First-principles data

Within DFT-HSE06, Li2ZnGe (F-43m, cubic) is found to have a calculated minimum vertical gap between the valence and conduction bands of 1.32 eV.

Pt2TeCl2 (Ibam, orthorhombic) was studied in DFT-HSE06, where its calculated minimum vertical gap between the valence and conduction bands equals 2.01 eV.

RbK(IO3)2 (R3, rhombohedral) was studied in DFT-HSE06, where its calculated minimum vertical gap between the valence and conduction bands equals 4.06 eV.

Within DFT-HSE06, NbSe2Cl2 (C2/m, monoclinic) is found to have a calculated minimum vertical gap between the valence and conduction bands of 2.09 eV, a density ρ of 3.76 g/cm³ and a decomposition energy (negative if stable) of 5 meV atom⁻¹.

Within DFT-HSE06, CsScTe3 (Cmcm, orthorhombic) is found to have a calculated minimum vertical gap between the valence and conduction bands of 1.27 eV.

ScSn2TaO6 (R3m, rhombohedral) was studied in DFT-HSE06, where its calculated minimum vertical gap between the valence and conduction bands equals 3.65 eV.

Experiment gives ZnS (sphalerite, F-43m) a band gap of 3.6 eV. ZnS (P3m1, trigonal) was studied in DFT-HSE06, where its calculated minimum vertical gap between the valence and conduction bands equals 3.40 eV.

In experiments on Li2GeTeO6 (R3), the band gap is 4.65 eV (powder, diffuse reflectance). Within DFT-r2SCAN, Li2GeTeO6 (R3, rhombohedral) (no spin) is found to have a calculated minimum vertical gap between the valence and conduction bands of 2.80 eV.

Rb2MgSnCl6 (P2_1, monoclinic) was studied in DFT-HSE06, where its calculated minimum vertical gap between the valence and conduction bands equals 3.22 eV and its calculated E_g (with SOC) equals 3.03 eV.

Within DFT-r2SCAN, CsCaH3 (P63/mmc) is found to have a calculated minimum vertical gap between the valence and conduction bands of 3.82 eV.

Li6NCl3 (Fm-3m, cubic) was studied in DFT-HSE06, where its calculated minimum vertical gap between the valence and conduction bands equals 3.81 eV.

Pb3Bi2Se6 (R-3m, rhombohedral) was studied in DFT-HSE06, where its calculated minimum vertical gap between the valence and conduction bands equals 0.86 eV.